{"compound": "MoAl5", "space_group": "P6322, no. 182", "method": "HSE06", "calculated Eg [eV]": 0.00}
{"compound": "LaPrCu2O6", "space_group": "R32", "system": "1 + 1 superlattice", "method": "PBEsol", "formation energy [eV atom⁻¹]": -2.12}
{"compound": "Hf2TaNbMn4", "space_group": "P4/mmm, no. 123", "system": "1 + 1 superlattice", "method": "PBEsol", "remark": "doubtful: two programs disagree under PBEsol", "refractive index n (λ = 589 nm)": 4.479, "absorption index k at 589 nm": 3.934, "absorption index k at 193 nm": 2.972}
{"compound": "ScN", "space_group": "P42/mnm", "expt.": "ScN (B1, Fm-3m): density 4.21 g/cm³", "method": "HSE06", "density ρ [g/cm3]": 3.301, "avg. NN distance rNN [Å]": 2.092, "lattice parameter a [Å]": 5.766, "lattice parameter c [Å]": 3.569, "average distance from Sc to its 4 nearest neighbors [Å]": 2.102}
{"compound": "CoPtNi", "space_group": "P-6m2", "method": "EAM (force field)", "single-crystal elastic constant C44 [GPa]": 44.86, "Poisson's ratio (Hill)": 0.366, "longitudinal wave velocity of the polycrystalline aggregate [km s⁻¹]": 4.742, "shear sound speed (polycrystalline) [km s⁻¹]": 2.182, "elastic Debye temperature θD [K]": 321.2}
{"compound": "Y2AlSn2", "space_group": "Immm", "method": "r2SCAN", "calculated Eg [eV]": 0.00}
{"compound": "ordered Mg0.5Zn0.5O", "space_group": "P3m1, no. 156", "system": "1 + 1 superlattice", "method": "LDA", "cell volume per atom [Å^3/atom]": 11.6}
{"compound": "Y3TiO", "space_group": "Pm-3m", "method": "HSE06", "remark": "doubtful", "magnetic moment [μB per atom]": 0.62}
{"compound": "VWNi8", "space_group": "Pmmm, no. 47", "system": "1 + 1 superlattice", "method": "r2SCAN+rVV10", "remark": "doubtful: it includes the strain energy of another functional's geometry", "formation energy [eV atom⁻¹]": -0.01}
{"compound": "MoPt", "space_group": "Pmma", "method": "r2SCAN", "cell volume per atom [Å^3/atom]": 15.1}
{"compound": "Ir2Sn2SeS", "space_group": "P-1, no. 2", "system": "4 + 4 superlattice", "method": "r2SCAN+SOC", "cell volume per atom [Å^3/atom]": 19.6}
{"compound": "Co2NiCuIn4", "space_group": "Pmm2, no. 25", "method": "HSE06", "magnetic moment [μB per atom]": 0.42}
{"compound": "MnCdSe2", "space_group": "P-3m1", "system": "1 + 1 superlattice", "method": "r2SCAN", "remark": "doubtful", "harmonic average of the effective mass of holes over crystal directions [m₀]": 0.542}
{"compound": "TaVSi4", "space_group": "P4/nmm, no. 129", "system": "2 + 2 superlattice", "method": "PBEsol", "formation energy [eV atom⁻¹]": -0.50}
{"compound": "MnSeTe", "system": "sheet", "method": "rVV10", "magnetic moment [μB per atom]": 0.95}
{"compound": "CdInSbSe", "space_group": "R3m, no. 160", "method": "PET-OMat-S (machine-learned potential)", "formation energy [eV atom⁻¹]": -0.34}
{"compound": "MgMnSe2", "space_group": "P4/nmm, no. 129", "system": "2 + 2 superlattice", "method": "PBEsol+DMFT", "remark": "not the ground state", "maximum dynamically screened moment of a d shell in the paramagnetic state [Bohr magnetons]": 4.816, "max. instantaneous d moment [Bohr magnetons]": 4.835}
{"compound": "Sc4Au2TlCd", "space_group": "P4/mmm", "system": "1 + 1 superlattice", "method": "r2SCAN", "formation energy [eV atom⁻¹]": -0.61}
{"compound": "ordered Ta0.5Nb0.5", "space_group": "R-3m, no. 166", "method": "SevenNet-l3i5 (machine-learned potential)", "formation energy [eV atom⁻¹]": 0.16}
{"compound": "HfVNi2Ge2", "space_group": "Pmm2", "system": "1 + 1 superlattice", "method": "PBEsol", "formation energy [eV atom⁻¹]": -0.47}
{"compound": "RuIrNi4Al2C", "space_group": "P4/mmm, no. 123", "system": "2 + 2 superlattice", "method": "r2SCAN", "formation energy [eV atom⁻¹]": -0.34}
{"compound": "Co3Pt", "space_group": "I4/mmm, no. 139", "method": "MACE-MPA-0 (machine-learned potential)", "single-crystal elastic constant C44 [GPa]": 134.9, "Poisson's ratio (Hill)": 0.284, "longitudinal wave velocity of the polycrystalline aggregate [km s⁻¹]": 5.479, "shear sound speed (polycrystalline) [km s⁻¹]": 3.008, "elastic Debye temperature θD [K]": 432.6}
{"compound": "niobium disulfide", "space_group": "R3m, no. 160", "method": "r2SCAN+rVV10", "DOS near EF (about ±0.4 eV) [states/eV per atom]": 0.575}
{"compound": "C15 TiCo2", "space_group": "Fd-3m, no. 227", "expt.": "volume 12.55 Å³/atom (diffraction)", "method": "LDA", "cell volume per atom [Å^3/atom]": 11.4}
{"compound": "CuAl2Ru2", "space_group": "P2/c, no. 13", "system": "2 + 2 superlattice", "method": "PBEsol+DMFT", "maximum dynamically screened moment of a d shell in the paramagnetic state [Bohr magnetons]": 0.156, "max. instantaneous d moment [Bohr magnetons]": 1.501, "quasiparticle mass enhancement 1/Z": 1.203}
{"compound": "CoInSn", "space_group": "P4/nbm, no. 125", "system": "2 + 2 superlattice", "method": "HISS", "DOS near EF (about ±0.4 eV) [states/eV per atom]": 0.334}
{"compound": "CsZnAs", "space_group": "P63/mmc, no. 194", "method": "PBEsol", "cell volume per atom [Å^3/atom]": 29.9}
{"compound": "CuAgAlFeS4", "space_group": "I-4, no. 82", "system": "1 + 1 superlattice", "method": "LDA", "remark": "not the ground state; doubtful: it includes the strain energy of another functional's geometry", "formation energy [eV atom⁻¹]": -0.56}
{"compound": "HfVFeNi", "space_group": "P4mm, no. 99", "method": "PET-OMat-S (machine-learned potential)", "formation energy [eV atom⁻¹]": -0.20}
{"compound": "HfSSe", "system": "sheet, two layers, parallel, Se over Hf", "method": "PBEsol", "remark": "doubtful", "CBM depth below vacuum [eV]": 5.23}
{"compound": "CoNiCuAl3", "space_group": "Pmma, no. 51", "system": "2 + 2 superlattice", "method": "SevenNet-0 (machine-learned potential)", "formation energy [eV atom⁻¹]": -0.52}
{"compound": "WMoAs2Br2", "space_group": "P3m1", "method": "SevenNet-0+D3(BJ) (machine-learned potential)", "remark": "doubtful: it relaxed to a cell whose proportions differ from the given one's by over 8%", "cell volume per atom [Å^3/atom]": 20.8}